When Ag₃NO₄ (P4̄3n) is calculated with r2SCAN, the crystallographic density D_x is 6.668 g/cm3, the average nearest-neighbor distance ⟨d_NN⟩ is 1.755 Å, the cell parameter a is 5.848 Å and the mean N-site bond distance (CN = 4) is 1.392 Å.

When CsNaTa2O6 (P4/mmm) is calculated with PBE, the crystallographic density D_x is 7.618 g/cm3, the average nearest-neighbor distance ⟨d_NN⟩ is 2.176 Å, the cell parameter a is 4.062 Å, the lattice parameter c is 8.110 Å and the mean Cs-site bond distance (CN = 12) is 2.934 Å.

When PtSi₃W₂ (Cm) is calculated with r2SCAN, the crystallographic density D_x is 12.55 g/cm3, the average nearest-neighbor distance ⟨d_NN⟩ is 2.537 Å, the cell parameter a is 8.536 Å, the cell parameter along the b axis is 3.111 Å, the lattice parameter c is 6.969 Å and the angle β between the conventional lattice vectors a and c is 112.4 deg.

Experimentally, TaRu (Pm-3m) has a = 3.187 Å (diffraction). Experimentally, TaRu (L1_0, P4/mmm) has a density of 14.83 g/cm³. When B2 TaRu (Pm-3m) is calculated with r2SCAN, the crystallographic density D_x is 14.85 g/cm3, the average nearest-neighbor distance ⟨d_NN⟩ is 2.736 Å, the cell parameter a is 3.159 Å and the mean Ta-site bond distance (CN = 8) is 2.736 Å.

In the lab, Ge2InSbTe5 (trigonal, P-3m1) shows a density of 6.4356 g/cm³ (X-ray density from lattice parameters). We ran rVV10 on Ge₂InSbTe₅ (P3m1) and found that its crystallographic density D_x is 6.065 g/cm3, its average nearest-neighbor distance ⟨d_NN⟩ is 3.011 Å, its cell parameter a is 4.344 Å, its lattice parameter c is 17.09 Å and its mean In-site bond distance (CN = 6) is 3.072 Å.

Experimentally, AlAs (F-43m) has a density of 3.76 g/cm³ (cubic, 300 K) and a = 5.66 Å (cubic, single crystal, 300 K). When zinc-blende AlAs (F-43m) is calculated with PBE, the crystallographic density D_x is 3.587 g/cm3, the average nearest-neighbor distance ⟨d_NN⟩ is 2.484 Å, the cell parameter a is 5.736 Å and the closest interatomic contact involving aluminum is 2.484 Å.

We ran rev-vdW-DF2 on Al2B2N3As (Pmm2) and found that its crystallographic density D_x is 3.096 g/cm3, its average nearest-neighbor distance ⟨d_NN⟩ is 1.618 Å, its cell parameter a is 3.077 Å, its cell parameter along the b axis is 6.191 Å, its lattice parameter c is 5.422 Å and its mean As-site bond distance (CN = 2) is 1.868 Å.

As measured, AuZr2 (I4/mmm) has a = 3.272, c = 11.5 Å (diffraction). We ran PBE on AuZr₂ (I4/mmm) and found that its crystallographic density D_x is 9.873 g/cm3, its average nearest-neighbor distance ⟨d_NN⟩ is 2.996 Å, its cell parameter a is 3.305 Å, its lattice parameter c is 11.68 Å and its mean Au-site bond distance (CN = 12) is 3.099 Å.

As measured, As2Pd (pyrite, Pa-3) has a density of 7.93 g/cm³ (single crystal, calculated from the measured unit cell). When As₂Pd (I4/mmm) is calculated with PBE+D3(BJ), the crystallographic density D_x is 8.352 g/cm3, the average nearest-neighbor distance ⟨d_NN⟩ is 2.705 Å, the cell parameter a is 2.989 Å, the lattice parameter c is 11.41 Å and the mean As-site bond distance (CN = 4) is 2.705 Å.

When Au₂CaIn (Fm3̄m) is calculated with PBE, the crystallographic density D_x is 10.35 g/cm3, the average nearest-neighbor distance ⟨d_NN⟩ is 3.058 Å, the cell parameter a is 7.063 Å and the mean Ca-site bond distance (CN = 8) is 3.058 Å.

When Fe₄SnW₂Zn (R3̄m) (ferromagnetic (101̄0) planes stacked antiferromagnetically) is calculated with PBE, the crystallographic density D_x is 12.03 g/cm3 and the average nearest-neighbor distance ⟨d_NN⟩ is 2.518 Å.

When InMg (P6̄m2) is calculated with PBE, the crystallographic density D_x is 4.739 g/cm3, the average nearest-neighbor distance ⟨d_NN⟩ is 3.128 Å, the cell parameter a is 3.399 Å, the lattice parameter c is 4.873 Å and the mean Mg-site bond distance (CN = 12) is 3.264 Å.

Experiment gives CO2 (dry ice, Pa-3) a density of 1.563 g/cm³. We ran r2SCAN on CO2 (P6222) and found that its crystallographic density D_x is 3.017 g/cm3, its average nearest-neighbor distance ⟨d_NN⟩ is 1.387 Å, its cell parameter a is 4.255 Å, its lattice parameter c is 4.635 Å and its mean C-site bond distance (CN = 4) is 1.387 Å.

In experiments on Nb2O5 (phase not stated), the density is 4.47 g/cm³ (given as specific gravity). We ran r2SCAN on Nb2O5 (Pmmn) and found that its crystallographic density D_x is 4.500 g/cm3, its average nearest-neighbor distance ⟨d_NN⟩ is 1.857 Å, its cell parameter a is 3.821 Å, its cell parameter along the b axis is 12.93 Å, its lattice parameter c is 3.970 Å and its closest interatomic contact involving niobium is 1.780 Å.

When GeO2 (P42/mnm) is measured, the density is 6.24 g/cm³ (tetragonal) and a = 4.397, c = 2.863 Å (diffraction). When rutile germanium(IV) oxide (P4₂/mnm) is calculated with PBEsol, the crystallographic density D_x is 6.144 g/cm3, the average nearest-neighbor distance ⟨d_NN⟩ is 1.884 Å, the cell parameter a is 4.428 Å, the lattice parameter c is 2.884 Å and the mean Ge-site bond distance (CN = 6) is 1.896 Å.

When BeCuO2 (I-42d) is calculated with PBEsol, the crystallographic density D_x is 4.985 g/cm3, the average nearest-neighbor distance ⟨d_NN⟩ is 1.721 Å, the cell parameter a is 4.288 Å, the lattice parameter c is 7.576 Å and the mean Cu-site bond distance (CN = 4) is 1.960 Å.